DFT results

ZnHgSeTe (space group P3m1), +3% biaxial strain in the (001) plane
functional: r²SCAN
cell length a: 4.451 Å
c: 14.04 Å
volumetric mass density: 6.515 g/cc
avg. NN distance r_NN: 2.615 Å
minimum first-shell distance around Se: 2.450 Å
maximum first-shell bond length around selenium: 2.715 Å

tetragonal BaSrTe2 (space group P4/mmm), [001] axis strained uniaxially by +2%
functional: r²SCAN
cell length a: 4.869 Å
c: 7.039 Å
volumetric mass density: 4.778 g/cc
avg. NN distance r_NN: 3.443 Å
minimum first-shell distance around Sr: 3.443 Å
maximum first-shell bond length around strontium: 3.519 Å

tetragonal Mg2CdZnO4 (space group I-42m), +2.4% (001) biaxial strain
functional: r²SCAN
cell length a: 4.821 Å
c: 8.859 Å
volumetric mass density: 4.683 g/cc
avg. NN distance r_NN: 2.009 Å
minimum first-shell distance around Cd: 2.194 Å
maximum first-shell bond length around cadmium: 2.194 Å

orthorhombic SiSn (space group Imm2), at 1 GPa
functional: r²SCAN
cell length a: 4.229 Å
lattice parameter b: 7.313 Å
c: 7.277 Å
volumetric mass density: 4.332 g/cc
avg. NN distance r_NN: 2.470 Å
minimum first-shell distance around Si: 2.361 Å

tetragonal AcZn2PN4 (space group I-42m)
functional: r²SCAN
cell length a: 5.306 Å
c: 7.092 Å
volumetric mass density: 7.398 g/cc
avg. NN distance r_NN: 1.890 Å
minimum first-shell distance around Ac: 2.578 Å
maximum first-shell bond length around actinium: 2.578 Å

orthorhombic La2GaAl2Sn (space group Amm2)
functional: r²SCAN
cell length a: 8.982 Å
lattice parameter b: 4.458 Å
c: 7.736 Å
volumetric mass density: 5.577 g/cc
avg. NN distance r_NN: 2.842 Å
mean Sn–neighbor distance (3 nearest neighbors): 2.576 Å

rock-salt TiC (space group Fm-3m)
functional: r²SCAN
cell length a: 4.328 Å
volumetric mass density: 4.907 g/cc
avg. NN distance r_NN: 2.164 Å
mean C–neighbor distance (6 nearest neighbors): 2.164 Å
measured: a = 4.327 Å (fcc, X-ray diffraction), density = 4.92 g/cm³ (298 K)

HfGe2 (space group Cmcm), -0.75% biaxial strain in the (001) plane
functional: r²SCAN
cell length a: 3.756 Å
lattice parameter b: 14.92 Å
c: 3.772 Å
volumetric mass density: 10.18 g/cc
avg. NN distance r_NN: 2.666 Å
minimum first-shell distance around Hf: 2.752 Å
measured: HfGe2 (Cmcm): a = 3.815, b = 15.004, c = 3.78 Å (diffraction, on the paper's own axes)

h-BN-type magnesium monoxide, +1.5% (11-20) biaxial strain
functional: r²SCAN
cell length a: 3.505 Å
c: 4.237 Å
volumetric mass density: 3.016 g/cc
avg. NN distance r_NN: 2.007 Å
minimum first-shell distance around O: 2.007 Å
maximum first-shell bond length around oxygen: 2.119 Å
measured: unstrained MgO (periclase, Fm-3m): density = 3.6 g/cm³ (298 K)

orthorhombic Li2ScF5 (space group Immm), at 6 GPa
functional: HSE
cell length a: 3.857 Å
lattice parameter b: 5.066 Å
c: 9.780 Å
volumetric mass density: 2.673 g/cc
avg. NN distance r_NN: 1.904 Å
mean distance between the lithium site and the 9 closest atoms: 2.502 Å

triclinic Hf2NbV5S12 (space group P1), +1.2% (001) biaxial strain
functional: HSE
cell length a: 7.678 Å
lattice parameter b: 7.687 Å
c: 7.652 Å
volumetric mass density: 4.485 g/cc
avg. NN distance r_NN: 2.345 Å
minimum first-shell distance around Nb: 2.373 Å

monoclinic KSbO2 (space group C2/c)
functional: r²SCAN
cell length a: 7.877 Å
lattice parameter b: 8.327 Å
c: 5.598 Å
volumetric mass density: 4.249 g/cc
avg. NN distance r_NN: 2.145 Å
lattice parameter β (conventional cell): 124.8 deg

zinc blende ZnSe (space group F-43m), [111] axis strained uniaxially by +3%
functional: r²SCAN
cell length a: 5.697 Å
volumetric mass density: 5.190 g/cc
avg. NN distance r_NN: 2.459 Å
minimum first-shell distance around Zn: 2.459 Å
maximum first-shell bond length around zinc: 2.491 Å
average transverse strain: -0.667 %
measured: unstrained ZnSe (cubic, F-43m): density = 5.3 g/cm³; unstrained ZnSe (sphalerite, F-43m): a = 5.668 Å (298 K)

orthorhombic silicon ditelluride (space group Ibam), -0.75% (001) biaxial strain
functional: r2SCAN+D3(BJ)
cell length a: 6.723 Å
lattice parameter b: 9.483 Å
c: 6.438 Å
volumetric mass density: 4.585 g/cc
avg. NN distance r_NN: 2.522 Å
minimum first-shell distance around Si: 2.522 Å
measured: unstrained SiTe2 (CdI2 type, P-3m1): density = 4.39 g/cm³ (pycnometry)

trigonal NiPtSb2 (space group P-3m1)
functional: r²SCAN
cell length a: 4.068 Å
c: 5.295 Å
volumetric mass density: 10.88 g/cc
avg. NN distance r_NN: 2.649 Å
mean Ni–neighbor distance (8 nearest neighbors): 2.649 Å

rhombohedral La4Zr (space group R-3m), at 2 GPa
functional: r²SCAN
cell length a: 3.513 Å
c: 43.51 Å
volumetric mass density: 6.929 g/cc
avg. NN distance r_NN: 3.428 Å
mean distance between the zirconium site and the 12 closest atoms: 3.442 Å